DFT results

According to PBEsol, cubic BaLa$_{2}$S$_{4}$ (Fd-3m) has a formation energy of -2.1 eV/atom. According to PET-OMAD-S (machine-learned potential), monoclinic Sn$_{2}$Ge$_{3}$C (Cm) has an elastic Debye temperature of 303.3 K. At the PBEsol level, B3As2Sb (I-4m2) (at 10 GPa) (remark: without LO-TO splitting) shows a highest zone-center phonon frequency of 740 cm-1. According to RPA@r²SCAN, AuGaSe2O8 (C2/m) has a formation energy of -0.8 eV/atom. According to r²SCAN-L, hexagonal Ti (P6/mmm) has a volume of 17 Å³/atom. As measured, Ti (P63/mmc) has a volume of 17.64 Å³/atom (diffraction). According to r2SCAN, monoclinic Lu$_{2}$Ti$_{2}$O$_{7}$ (C2/m) (uniaxial strain ε = -3% along [001]) has a calculated band gap of 4.2 eV. According to LDA, tetragonal Si$_{2}$CGe (P-4m2) has a volume of 15 Å³/atom. According to PBEsol, orthorhombic Y2Mn2FeCoGe4 (C222, orthorhombic) has an energy of mixing from YMnFeGe2 and YMnCoGe2 in the I-4m2 structure of -5.393 meV/atom, a Poisson's ratio (Hill average) of 0.286, a longitudinal speed of sound in a polycrystal of 5.508 km/s, a transverse speed of sound in a polycrystal of 3.014 km/s and an elastic Debye temperature of 398.6 K.